| Crystal | Space group | measured | Theory | Result |
|---|---|---|---|---|
| Ta4AlC3 MAX phase | - | a = 3.112, c = 24.111 Å (293 K, diffraction) | PBE+D3 | a-axis length 3.114 Å; lattice constant c 24.020 Å |
| CaZn2P2 | P-3m1 | a = 4.038, c = 6.836 Å (CaAl2Si2 type, X-ray diffraction) | SCAN | a-axis length 4.002 Å; lattice constant c 6.783 Å |
| hardystonite (Ca2ZnSi2O7) | - | a = 7.87, c = 5.01 Å (melilite type, tetragonal) | DFT (PBEsol) | a-axis length 7.796 Å; lattice constant c 4.982 Å |
| marcasite-type ruthenium diarsenide | - | a = 5.41, b = 6.17 Å (on the paper's own axes) | DFT (PBEsol) | a-axis length 5.429 Å; lattice constant b 6.168 Å; lattice constant c 2.967 Å |
| β-HfB2O5 | - | a = 4.385, b = 6.906, c = 8.976 Å (X-ray diffraction, on the paper's own axes) | HSEsol | a-axis length 4.355 Å; lattice constant b 6.855 Å; lattice constant c 8.909 Å; lattice parameter β 90.70 ° |
| hexagonal rhenium diboride | P6_3/mmc | a = 2.899, c = 7.475 Å (powder, 300 K, X-ray diffraction) | B3LYP | a-axis length 2.918 Å; lattice constant c 7.494 Å |
| spinel manganese thiochromite | Fd-3m | a = 10.11 Å (diffraction) | HSE06 hybrid DFT | a-axis length 10.152 Å |
| Rb4Ge(P2S6)2 | C2/c | - | r2SCAN meta-GGA | a-axis length 12.494 Å; lattice constant b 8.177 Å; lattice constant c 23.846 Å; lattice parameter β 100.86 ° |
| NaCl-type thulium monoarsenide | - | a = 5.719 Å (NaCl structure) | vdW-DF3-opt2 | a-axis length 5.691 Å |
| cubic boron antimonide | - | - | r2SCAN meta-GGA | a-axis length 5.250 Å |
| marcasite chromium diantimonide | - | a = 6.034, b = 6.866, c = 3.266 Å (polycrystal, X-ray diffraction, on the paper's own axes) | r2SCANh | a-axis length 6.138 Å; lattice constant b 6.983 Å; lattice constant c 3.297 Å |
| corundum-type dirhodium trioxide | - | a = 5.11, c = 13.83 Å (D5_1 type (corundum)) | r2SCAN+rVV10 | a-axis length 5.129 Å; lattice constant c 13.813 Å |
| KEuSiS4 | P2_1 | - | vdW-DF-cx | a-axis length 6.479 Å; lattice constant b 6.478 Å; lattice constant c 8.650 Å; lattice parameter β 108.33 ° |
| barite (barium sulphate) | - | a = 8.879, b = 5.454, c = 7.154 Å (diffraction, on the paper's own axes) | rVV10 | a-axis length 8.924 Å; lattice constant b 5.473 Å; lattice constant c 7.190 Å |
| thallium bismuth ditelluride | R-3m | a = 4.527 Å (X-ray diffraction) | rVV10 | a-axis length 4.617 Å; lattice constant c 23.778 Å |
| stannite Cu2CdSnSe4 | I-42m | a = 5.832 Å (tetragonal) | MS2 | a-axis length 5.836 Å; lattice constant c 11.482 Å |